Simulation summary

Y6Zr3N8F2 (R-3m, #166) / DFT-LDA / cell volume per atom: 12.9 Å³/atom
Co5Ni2Sn6Sb (P6/mmm, #191), nonmagnetic calculation / r2SCAN meta-GGA / cell volume per atom: 16.7 Å³/atom
TiMn (Pm-3m, #221) / r2SCAN meta-GGA / cell volume per atom: 13.9 Å³/atom
Cu3TaS4 (I-42m, #121) / HSE06 hybrid DFT / cell volume per atom: 19.3 Å³/atom
Sr2CaNi4 (R-3m, #166) / r2SCAN+rVV10 / cell volume per atom: 23.2 Å³/atom
Ta5C4N (R-3m, #166) / r2SCAN meta-GGA / cell volume per atom: 11.0 Å³/atom
AgHf2Te2 (I4/mmm, #139) / r2SCAN+D4 / cell volume per atom: 24.3 Å³/atom
AgFeO3 (Pnma, #62) / r2SCAN+U / cell volume per atom: 11.5 Å³/atom
Sc2HfGa (P-3m1, #164) / r2SCAN meta-GGA / cell volume per atom: 20.8 Å³/atom
In2SnBi (P4mm, #99) / r2SCAN+rVV10 / cell volume per atom: 27.7 Å³/atom
rock salt PbSe / vdW-DF3-opt2 / cell volume per atom: 29.1 Å³/atom; vs observed: volume = 28.71 Å³/atom (diffraction)
SrAcMgAsO6 (P4_2/mmc, #131) / r2SCAN meta-GGA / cell volume per atom: 11.8 Å³/atom